Calculated properties

compound & space group & case & functional & volume per atom [Å³ per atom] & observed \\
\hline
Ce$_2$In$_8$Pd & P4/mmm & at 2 GPa & PET-OMat-S (machine-learned potential) & 24.3 & - \\
A15 CoV$_3$ & - & uniaxially strained by +1% along [110] & PBEsol & 12.1 & - \\
Ta$_3$B$_2$ & P4/mbm & -4.5% biaxial strain parallel to (110) & PBEsol & 11.7 & - \\
Cu$_5$Pt$_3$ & Cmmm & - & EAM (force field) & 12.3 & - \\
β-tin(II) sulfide & - & +2% biaxial strain parallel to (001) & r2SCAN & 25.4 & unstrained SnS (Pnma): volume = 24.31 Å³/atom (diffraction) \\
Ca$_3$BaS$_4$ & Cmmm & - & BEEF-vdW & 26.2 & - \\
Cd$_6$S$_5$Se & P31m & - & Stillinger-Weber (force field) & 25.3 & - \\
Ba$_6$K$_3$SbP$_2$O$_3$ & C2/m & - & PBEsol & 28.1 & - \\